First-principles data

| crystal | space group | system | experiment | functional | remark | result |
|---|---|---|---|---|---|---|
| Ca4Zr3O10 | No. 139 | - | - | HSE06 hybrid DFT | - | volume 14.0 Å³ per atom |
| LaLiZn2Al | No. 44 | - | - | PET-OMat-S (machine-learned potential) | - | E_f -0.25 eV/atom |
| TiCoSi | No. 129 | - | - | DFT (PBEsol) | - | lowest optical-branch frequency at the BZ center (negative for an imaginary mode) 170.1 cm⁻¹ |
| Nb2Ag | I4/mmm | - | - | BEEF-vdW | - | volume 18.1 Å³ per atom |
| In2Ga3NAs4 | No. 160 | under biaxial strain of +3% in the (0001) plane, other dimensions fixed | - | DFT (PBEsol) | - | lowest optical-branch frequency at the BZ center (negative for an imaginary mode) 35.96 cm⁻¹ |
| KRuO3 | No. 11 | - | - | r2SCAN meta-GGA | - | volume 14.2 Å³ per atom |
| Ge3Si6C | No. 8 | - | - | HSE06 hybrid DFT | - | E_f 0.21 eV/atom |
| Al3Ge | Pm-3m | - | - | r2SCAN meta-GGA | - | volume 16.5 Å³ per atom |
| LiTlS | P4/nmm | - | - | r2SCAN+rVV10 | - | electron effective mass 0.27 mₑ |
| NaLiZnO2 | No. 156 | - | - | HSE06 hybrid DFT | - | theoretical electronic band gap 3.45 eV |
| Co2AlGe2 | No. 164 | +1% biaxial strain parallel to (0001) | - | DFT (PBEsol) | - | D(E) averaged from about 0.2 eV below to about 0.2 eV above EF 0.368 states/eV per atom; strain energy per atom 2.196 meV/atom; direction-averaged in-plane stress σip (positive for tension) 2.550 GPa |
| MoPt | No. 51 | uniaxial strain ε = -1% along [001] | - | MEAM (force field) | - | strain energy per atom 1.348 meV/atom; σ (uniaxial, tension positive) -3.005 GPa |
| Li4HF3 | No. 221 | under +1.5% shear between [110] and [001] | - | HSE06 hybrid DFT | - | theoretical electronic band gap 8.60 eV |
| SrNiSeO6 | No. 149 | pressure: 4 GPa | - | DFT (PBEsol) | - | lowest optical-branch frequency at the BZ center (negative for an imaginary mode) 137.0 cm⁻¹ |
| Ba2HFI2 | No. 115 | - | - | DFT (PBEsol) | - | volume 27.5 Å³ per atom |
| In5P3As2 | No. 44 | - | In5P3As2 (alloy, F-43m): band gap = 0.93 eV (film, 4 K, photoluminescence) | HISS | - | theoretical minimum direct band gap 1.250 eV |
| CuAl2Se4 | No. 111 | - | - | DFT (PBEsol) | - | volume 22.7 Å³ per atom |
| In2PSb | No. 156 | - | - | r2SCAN meta-GGA | - | volume 30.3 Å³ per atom |
| NiAs-type TiSe | P63/mmc | +2% biaxial strain in the (11-20) plane, other dimensions held | - | rVV10 | - | D(E) averaged from about 0.2 eV below to about 0.2 eV above EF 0.712 states/eV per atom; strain energy per atom 11.03 meV/atom; direction-averaged in-plane stress σip (positive for tension) 4.804 GPa |
| Al2PAs | P3m1 | +2.4% biaxial strain in the (0001) plane, other dimensions held | - | GLLB-SC | - | theoretical minimum direct band gap 3.084 eV |
| NbAu4 | No. 87 | - | - | r2SCAN meta-GGA | - | mass density 16.81 g cm⁻³; mean nearest-neighbour distance 2.845 Å; unit cell dimension a 6.409 Å; length of lattice vector c 4.236 Å; mean bond length between the Nb site and its 12 nearest neighbours 2.897 Å |
| Rb2TlNO4 | No. 44 | - | - | DFT-LDA | - | electron effective mass 0.88 mₑ |
| Ti3S5Se | Cm | - | - | HSE06+D3(BJ) | - | E_f -1.54 eV/atom |
| B2Al4P3As3 | No. 156 | - | - | HSE06 hybrid DFT | - | theoretical electronic band gap 1.10 eV |
| KYIn2I5Cl | No. 1 | - | - | r2SCAN meta-GGA | - | lowest optical-branch frequency at the BZ center (negative for an imaginary mode) 27.17 cm⁻¹ |
| LuTiN2 | No. 166 | - | - | AM05 | - | theoretical electronic band gap 0.00 eV |
| MoP2 | No. 12 | - | MoP2 (orthorhombic Cmc21): resistivity = 25.78 μΩ cm (single crystal, 300 K, four-probe resistivity) | DFT (PBEsol) | - | resistivity ρ at 300 K 44.5 μΩ·cm |
| LaYTl2S4 | No. 10 | under biaxial strain of +2.4% in the (001) plane, other dimensions fixed | - | HSE06 hybrid DFT | - | theoretical minimum direct band gap 2.763 eV |
| L12 HfPt3 | Pm-3m | - | HfPt3 (P63/mmc): formation enthalpy = -513 kJ/mol (298 K) | HSE06 hybrid DFT | doubtful: it includes the strain energy of another functional's geometry | E_f -1.26 eV/atom |
| Ta6Nb | No. 148 | - | - | DFT (PBEsol) | - | volume 17.6 Å³ per atom |
| MnMo4 | No. 166 | - | - | AM05 | not the ground state | volume 14.4 Å³ per atom |
| MgLaPt2P2 | P-3m1 | - | - | HSE06 hybrid DFT | - | lowest optical-branch frequency at the BZ center (negative for an imaginary mode) 56.55 cm⁻¹ |